First-principles data

crystal; space group; case; functional; remark; result; measured
W2MoS6; P3m1; -1.5% biaxial strain in the (0001) plane; r2SCAN+D3(BJ); without LO-TO splitting; highest zone-center phonon frequency 482 cm⁻¹; -
Ti2CN; P4/mmm; at 4 GPa; DFT-PBEsol; -; volume 9 Å³ per atom; -
InAlO3; R3c, No. 161; biaxially strained by +1% in the (10-10) plane; DFT (LDA); -; mean electron effective mass 0.27 electron masses; -
Sr3NiSi2O8; C2/c, No. 15; -; PBE+U; -; net magnetic moment 0.1 μB per atom; -
Sn4C3Ge; P-43m, No. 215; -; SevenNet-0 (machine-learned potential); -; bulk modulus 104 GPa; -
InGa2Al3N6; P31m, No. 157; -; DFT-PBE; without LO-TO splitting; highest zone-center phonon frequency 681 cm⁻¹; -
AlB3N2P2; -; sheet; DFT-PBE; -; computed band gap 1.6 eV; -
KFeSiO4; Pna21, No. 33; -; DFT-r2SCAN; -; largest spin moment on one atom 4.060 μB; -
HfSnS4; -; two-dimensional (2D) nanosheet; PBEsol+SOC; -; electron affinity 6.3 eV; -
Ta2Nb3C5; R-3m; -1% biaxial strain in the (0001) plane; DFT (LDA); -; computed band gap 0.0 eV; -
In2ScAlN4; P3m1, No. 156; -; DFT-PBE; -; bulk modulus 139 GPa; -
hafnium dioxide; C2/m, No. 12; biaxially strained by +1.6% in the (100) plane; DFT-r2SCAN; -; mean electron effective mass 2.14 electron masses; -
Sn3Ge3Si2; Pmm2; +1% uniaxial strain along [010]; DFT-PBEsol; -; "lattice constant a 4.173 Å; lattice constant b 4.265 Å; lattice constant c 11.88 Å; density 4.950 g/cm³; mean distance to the nearest neighbour 2.540 Å; shortest distance from Si to its first shell of neighbours 2.467 Å"; -
AuCd3; Pm-3m, No. 221; -; DFT-PBEsol; -; density of states within about 0.2 eV of the Fermi level 0.289 states/eV per atom; -
GeScInTe4; Cmme, No. 67; -; DFT-PBE; -; formation energy -0.5 eV per atom; -
Nb3V3GaGe; R3, No. 146; -; PET-OMAD-S (machine-learned potential); -; formation energy -0.2 eV per atom; -
Pd2GeBi; Cm, No. 8; -; DFT-PBEsol; -; density of states within about 0.2 eV of the Fermi level 0.354 states/eV per atom; -
Mg3WS6; Fm-3m, No. 225; -; DFT-r2SCAN; -; formation energy -0.4 eV per atom; -
ordered CdSe0.5Te0.5; P3m1, No. 156; -; BLYP; -; bulk modulus 35 GPa; -
PbZn2S2Se; P3m1, No. 156; -; DFT-PBE; -; mean electron effective mass 1.21 electron masses; -
L12 lanthanum tristannide; -; -; DFT-PBEsol; -; "Poisson's ratio (Hill average) 0.280; longitudinal speed of sound in a polycrystal 3.733 km/s; transverse speed of sound in a polycrystal 2.064 km/s; elastic Debye temperature 229.9 K"; Debye temperature = 205 K (calorimetric, experimental value quoted from Bucher et al.)
VCoSi; Pnma, No. 62; -; PET-OMAD-S (machine-learned potential); -; volume 12 Å³ per atom; volume = 12.23 Å³/atom (293 K, diffraction)
Pb2SbVO6; Amm2, No. 38; +2% [010] uniaxial strain; DFT-PBEsol; -; "longest distance from O to its first shell of neighbours 2.117 Å; mean transverse strain -0.462 %"; -
BaMnPbBi; Imm2, No. 44; +3.6% strain along the [001] axis, no transverse cell relaxation; DFT-PBEsol; -; net magnetic moment 0.0 μB per atom; -
YSc5N6; Pmmm, No. 47; biaxially strained by -1.6% in the (001) plane; DFT-r2SCAN; -; "lattice constant a 3.181 Å; lattice constant b 4.517 Å; lattice constant c 9.796 Å; density 4.692 g/cm³; mean distance to the nearest neighbour 2.244 Å; shortest distance from Y to its first shell of neighbours 2.259 Å"; -
HgZn3Se2Te2; Pmm2, No. 25; biaxially strained by +1% in the (001) plane; DFT-r2SCAN; -; "energy relative to the unstrained cell 0.952 meV/atom; mean in-plane stress, positive in tension 0.596 GPa"; -
PdNiGe2; P21/m, No. 11; -; DFT-PBEsol; doubtful: it includes the strain energy of another functional's geometry; formation energy -0.4 eV per atom; -
InGaAlP3; P3m1; -1.5% uniaxial strain along [1-100]; HSE06@PBE; -; computed smallest direct gap 1.719 eV; -
LiCaMg2; P4/mmm, No. 123; (001) biaxial strain, ε_∥ = +3.6%, ε_⊥ = 0; DFT-PBE; -; lowest optical phonon at the zone centre (negative if imaginary) 133.4 cm⁻¹; -
CdS; P63mc; +0.5% biaxial strain in the (10-10) plane; DFT-HSE06; -; computed smallest direct gap 2.069 eV; unstrained CdS (sphalerite, F-43m): band gap = 2.42 eV (298 K)
Cs2SnGeBr6; P4/m, No. 83; biaxially strained by +1.6% in the (100) plane; DFT (LDA); doubtful: the gap is so narrow that the bands may be inverted; hole mass (harmonic mean over directions) 0.044 m_e; -
MoAl2; I4/mmm; -; revPBE; -; lowest optical phonon at the zone centre (negative if imaginary) 236.7 cm⁻¹; -